Simulation summary

DyCuGe (#186) | optB86b-vdW | lattice parameter a 4.235 Å | c-axis length 7.155 Å [experiment: a = 4.231, c = 7.179 Å (polycrystal, 300 K, powder XRD)]
titanium tin carbide MAX phase (#194) | BLYP | cell volume per atom 15.7 Å3/atom
L12 ScAl3 (Pm-3m) | DFT-PBE | cell volume per atom 17.3 Å3/atom
marshite (copper monoiodide) | PET-OMat (a learned potential that was trained on PBE), at its own relaxed structure and not DFT's | cell volume per atom 27.9 Å3/atom [experiment: volume = 29.08 Å³/atom (diffraction)]
rock-salt uranium(II) oxide | r2SCAN+U (remark: in its own antiferromagnetic order) | magnetic moment per atom 0.00 Bohr magnetons per atom
siderite (FeCO3) (R-3c) | DFT-HSE06 | elastic stiffness c33 140 GPa | elastic stiffness c44 35.8 GPa | elastic stiffness c66 49.5 GPa [experiment: C33 = 125 GPa (by Brillouin spectroscopy), C44 = 41 GPa (by Brillouin spectroscopy), C66 = 59 GPa (give or take 3, by Brillouin spectroscopy)]
silver tantalate (#161) | optB86b-vdW | formation energy from the elements -2.14 eV per atom
HoAu2 (#139) | vdW-DF-cx | lattice parameter a 3.666 Å | c-axis length 8.919 Å [experiment: a = 3.675 Å (C11 type)]
Ca4Al6WO16 (I-43m) | r2SCANh | bulk modulus B 90 GPa [experiment: Ca4Al6WO16 (sodalite type): bulk modulus = 59 GPa]
LaNi12B6 (#36) | vdW-DF-cx | lattice parameter a 9.538 Å | length of lattice vector b 7.350 Å | c-axis length 10.995 Å [experiment: a = 9.598, b = 7.414, c = 11.075 Å (diffraction, on the paper's own axes)]
dicesium chromate (#62) | B3LYP | lattice parameter a 8.597 Å | length of lattice vector b 6.478 Å | c-axis length 11.532 Å [experiment: a = 8.363, b = 6.226, c = 11.135 Å (diffraction, on the paper's own axes)]
CsCl-type caesium bromide (#221) | DFT-r2SCAN | calculated minimum direct band gap 5.19 eV [experiment: band gap = 7.3 eV]
crocoite (lead(II) chromate) | PBE+D3 (remark: D3 may have made this false) | lattice parameter a 6.834 Å | length of lattice vector b 7.478 Å | c-axis length 8.764 Å | β angle 127.21 deg [experiment: b = 7.41, c = 6.779 Å (monazite-type monoclinic, 300 K, P21/n setting, powder XRD, on the paper's own axes)]
Rb2Cu2TiS4 (P42/mcm) | DFT-r2SCAN | cell volume per atom 23.3 Å3/atom [experiment: volume = 22.95 Å³/atom (153 K, diffraction)]
alpha-Zn3P2 (P42/nmc) | r2SCAN0 | calculated energy gap 2.04 eV [experiment: band gap = 1.5 eV (300 K, direct)]
samarium orthochromite (#62) | DFT-PBE (remark: in its own antiferromagnetic order; 4f moments left out) | magnetic moment per atom 0.00 Bohr magnetons per atom
pyrite-type silicon diphosphide | vdW-DF3-opt2 | lattice parameter a 5.732 Å [experiment: a = 5.704 Å (cubic pyrite-type, powder X-ray diffraction)]
EuCdGeS4 (#40), at the r2SCAN geometry | B3LYP | calculated energy gap 2.23 eV [experiment: band gap = 2.5 eV]
WTe2 (Pmn21) | DFT-r2SCAN | local spin moment on W 0.00 μ_B
BaSO4 (Pnma) | vdW-DF-cx | bulk modulus B 58 GPa [experiment: bulk modulus = 58.5 GPa (barite-type orthorhombic, powder, high-pressure x-ray diffraction)]
orthorhombic GeS (Pnma) | DFT-HSE06 | formation energy from the elements -0.24 eV per atom [experiment: formation enthalpy = -69 kJ/mol (298 K)]
ytterbium hexaboride (#221) | MS2 | cell volume per atom 9.8 Å3/atom
ordoñezite (zinc antimonate) | vdW-DF3-opt2 | calculated minimum direct band gap 0.69 eV [experiment: band gap = 3.31 eV (single crystal, 295 K, UV-vis absorption edge)]
Sc3CrO6 (#148) | SCAN | cell volume per atom 11.3 Å3/atom
CsLu7Se11 (#64) | vdW-DF-cx | cell volume per atom 27.7 Å3/atom [experiment: volume = 28.19 Å³/atom (293 K, diffraction)]
inverse Heusler Fe2CoSi (F-43m) | DFT-PBEsol | cell volume per atom 10.6 Å3/atom
lithium metagallate (#33), at the r2SCAN geometry | DFT-PBEsol (remark: on the structure from r²SCAN) | high-frequency dielectric constant ε∞ 3.34 [experiment: electronic permittivity = 3.05 (along a)]
fluorite-type strontium dichloride (#225) | DFT (LDA) | shear modulus of a randomly oriented polycrystal 16.8 GPa | tensile modulus (isotropic) 44.8 GPa | Poisson's ratio of a randomly oriented polycrystal 0.331 | elastic stiffness c11 81.9 GPa | elastic stiffness c12 25.2 GPa | elastic stiffness c13 25.2 GPa [experiment: shear modulus = 14.41 GPa (fluorite, 298 K, Hill average of single-crystal constants, Brillouin scattering elastic constants), Poisson's ratio = 0.328 (fluorite, 300 K, Hill average from single-crystal constants, resonance), C11 = 70.2 GPa, C12 = 16.4 GPa]
praseodymium hexaboride (#221) | BEEF-vdW | formation energy from the elements -0.48 eV per atom
rock-salt NaF (Fm-3m) | BEEF-vdW | shear modulus of a randomly oriented polycrystal 31.7 GPa | tensile modulus (isotropic) 76.7 GPa | Poisson's ratio of a randomly oriented polycrystal 0.209 | elastic stiffness c11 89.9 GPa | elastic stiffness c12 21.0 GPa | elastic stiffness c13 21.0 GPa [experiment: shear modulus = 30.7 GPa, Young's modulus = 76 GPa, Poisson's ratio = 0.24, C11 = 93.3 GPa (300 K, ultrasonic pulse-echo), C12 = 24.2 GPa (single crystal)]
Nb2AlC MAX phase (#194) | AM05 | shear modulus of a randomly oriented polycrystal 124 GPa | tensile modulus (isotropic) 305 GPa | Poisson's ratio of a randomly oriented polycrystal 0.229 | elastic stiffness c11 337 GPa | elastic stiffness c12 99.3 GPa | elastic stiffness c13 125 GPa [experiment: shear modulus = 117 GPa, Young's modulus = 286 GPa (polycrystal, ultrasonic speeds of sound), Poisson's ratio = 0.21 (polycrystal, ultrasonic speeds of sound)]
TbVO4 (I41/amd) | rev-vdW-DF2 | shear modulus of a randomly oriented polycrystal 50.3 GPa | tensile modulus (isotropic) 134 GPa | Poisson's ratio of a randomly oriented polycrystal 0.335 | elastic stiffness c11 251 GPa | elastic stiffness c12 47.7 GPa | elastic stiffness c13 83.6 GPa [experiment: C11 = 240 GPa, C12 = 55 GPa]